DFT results

1. MgCdGe2O4 (P4mm): r²SCAN+rVV10 formation energy from the elements -1.4 eV/atom
2. cubic perovskite caesium cadmium fluoride, +2% (001) biaxial strain: SevenNet-0 (machine-learned potential) lowest zone-center optical phonon frequency (negative if imaginary) 65.49 1/cm
3. TbAu2In (Fm-3m): r²SCAN+rVV10 magnetic moment 1.5 μB per atom
4. PbSnCTe (No. 160): rVV10 (remark: without LO-TO splitting) highest optical phonon frequency at Γ 526 1/cm
5. vanadium(IV) oxide(R): DFT (PBE) (remark: doubtful) formation energy from the elements -2.3 eV/atom; vs experiment: formation enthalpy -713 kJ/mol (tetragonal)
6. PbZn₅S₆ (No. 156): PET-OMat-S (machine-learned potential) (remark: without LO-TO splitting) highest optical phonon frequency at Γ 328 1/cm
7. SnWO5 (Pm): TPSS (remark: doubtful: it includes the strain energy of another functional's geometry) formation energy from the elements -1.7 eV/atom
8. BaMn₂P₂ (No. 164): DFT-LDA volume per atom 18 Å³ per atom; vs experiment: BaMn2P2 (I4/mmm): volume 21.29 Å³/atom (diffraction)
9. Nb2WMo (Pmm2), +2% biaxial strain in the (001) plane: DFT (PBE) volume per atom 17 Å³ per atom
10. In₂SeS (No. 31), (001) plane strained biaxially by +1.6%, remaining dimensions unchanged: PBE+D3 direction-averaged hole mass mh (harmonic mean) 0.621 m_0
11. Ba₂TaSnO₆ (No. 123), +3.6% (001) biaxial strain: DFT (PBEsol) εzz (z normal to the (001) plane) -2.028 %
12. MgZnGe₂O₆ (No. 146): DFT (PBE) unit-cell parameter a 5.025 Å, lattice parameter c 14.02 Å, crystallographic density Dx 5.379 g/cm3, average nearest-neighbor distance 1.923 Å
13. Ni₃Ag₃Sn₂ (No. 25): MACE-MPA-0 (machine-learned potential) (remark: without LO-TO splitting) highest optical phonon frequency at Γ 184 1/cm
14. ScInN₂ (No. 227): DFT-LDA direction-averaged hole mass mh (harmonic mean) 0.626 m_0
15. Ti₃Mo₃Al₂C₄ (No. 164), P = 4 GPa: AM05 (remark: doubtful: the average over energy may be far from the value at the Fermi level itself, and can even change the other way) DOS near EF (about ±0.4 eV) 0.441 states/eV per atom
16. Mg₂Zn₃O₅ (No. 119), +1.5% axial strain in the [001] direction: DFT (PBEsol) (remark: doubtful: the differences between the cells may be largely numerical noise or rounding) direction-averaged hole mass mh (harmonic mean) 0.867 m_0
17. wurtzite zinc telluride (No. 186): PBE0@PBE calculated energy gap 2.7 eV; vs experiment: ZnTe (P63mc): band gap 2.3 eV (nanostructure, micro-photoluminescence of single nanowires at room temperature)
18. HfCl₄ (hafnium(IV) chloride) (No. 13), +1% axial strain in the [100] direction: PBE+D3(BJ) (remark: without LO-TO splitting) highest optical phonon frequency at Γ 384 1/cm
19. Zr₂Nb₃C₂N₃ (No. 160), P = 12 GPa: DFT (PBEsol) volume per atom 11 Å³ per atom
20. Hf₂SnSiO₈ (No. 119), +2% (001) biaxial strain: DFT-LDA calculated smallest direct gap 3.350 eV
21. Hg₂Ag₄Cl₅Br (No. 156), in the Au₂Ag₄Cl₅Br lattice: DFT (PBE) (remark: doubtful: the gap is so narrow that the bands may be inverted) direction-averaged hole mass mh (harmonic mean) 1.363 m_0
22. Pb₃Zr₂SnO₉ (No. 6): rSCAN direction-averaged hole mass mh (harmonic mean) 0.817 m_0
23. CaAl₂HfO₆ (No. 44): DFT-LDA formation energy from the elements -3.7 eV/atom
24. Ru₂GeSi (No. 31), +0.5% (001) biaxial strain: MACE-MPA-0 (machine-learned potential) volume per atom 14 Å³ per atom
25. WN (tungsten mononitride) (No. 139): rev-vdW-DF2 DOS near EF (about ±0.2 eV) 0.398 states/eV per atom, average vF 3.834 10⁵ m/s
26. Li₂AgIn (No. 216): DFT (PBEsol) DOS near EF (about ±0.2 eV) 0.317 states/eV per atom, average vF 10.38 10⁵ m/s
27. MoSSe, nanosheet, +3% in-plane biaxial strain: HSE06@PBE electron affinity χ 4.2 eV
28. Ge₄SSe₃ (No. 26), uniaxial [100] strain of -3%, laterally clamped: HSE06@PBE calculated smallest direct gap 1.183 eV
29. rocksalt niobium(IV) carbide: optB88-vdW bulk modulus K 298 GPa; vs experiment: bulk modulus 311 GPa (NaCl type)
30. BVC₂ (No. 160): MACE-MPA-0 (machine-learned potential) volume per atom 9 Å³ per atom
31. β-LAH: DFT (PBEsol) calculated energy gap 3.6 eV
32. InYAl2N4 (P-42m): DFT (PBEsol) conduction-band effective mass 0.22 m_0